Calculated properties

Task: estimate the r2SCAN result for Ba2IrRuIn4 (Amm2).
Answer: V/N 26.4 Å³ per atom

Q: What does HSE06 give for Pb4ZnTe5 (C2/m)?
A: The V/N is 32.7 Å³ per atom.

Task: estimate the HSE12+SOC result for Au2Cu3NiBi2 (Amm2).
Answer: V/N 17.4 Å³ per atom

Q: What does MACE-MPA-0 (machine-learned potential) give for Ag2ScGaS4 (I-42m)?
A: The V/N is 23.4 Å³ per atom.

Task: estimate the PBEsol result for LiY2OsO6 (P21/c).
Answer: V/N 11.2 Å³ per atom

Task: estimate the PET-OMAD-S (machine-learned potential) result for LaLuO3 (lanthanum lutetium oxide) (P3m1) (remark: doubtful: it relaxed to a cell whose proportions differ from the given one's by over 8%).
Answer: V/N 14.3 Å³ per atom

Q: What does PBEsol give for Pb3C (Cmme)?
A: The V/N is 25.1 Å³ per atom.

Task: estimate the HSE06 result for Fe7Re6 (R-3m) (remark: doubtful).
Answer: V/N 13.2 Å³ per atom

Q: What does r2SCAN give for FePtNi4 (Cmmm) (under biaxial strain of +4.5% in the (100) plane)?
A: The V/N is 12.1 Å³ per atom.

Q: What does r2SCAN give for Hf4Pt3Au (Pm)?
A: The V/N is 19.0 Å³ per atom.

Q: What does r2SCAN give for V4Pd5Pt3 (C2) (under biaxial strain of +1.5% in the (001) plane)?
A: The V/N is 14.4 Å³ per atom.

Task: estimate the r2SCAN result for HfZnPd6 (P4/mmm).
Answer: V/N 15.2 Å³ per atom

Experimentally, unstrained PbO2 (P42/mnm) has a volume of 13.88 Å³/atom (diffraction).
Q: What does PBEsol give for PbO2 (Pnma) (-0.75% biaxial strain in the (010) plane)?
A: The V/N is 13.3 Å³ per atom.

Q: What does PBEsol give for RbAg2TlSe2 (P-3m1)?
A: The V/N is 26.7 Å³ per atom.

When C18H12N4 (P-1) at ambient pressure is measured, the volume is 11.19 Å³/atom (295 K, diffraction).
Q: What does HSE06+D3 give for C18H12N4 (P-1) (at 1 GPa)?
A: The V/N is 10.0 Å³ per atom.

Q: What does PBEsol give for Hf2O (P-3m1) (remark: doubtful: two programs disagree under PBEsol)?
A: The V/N is 14.9 Å³ per atom.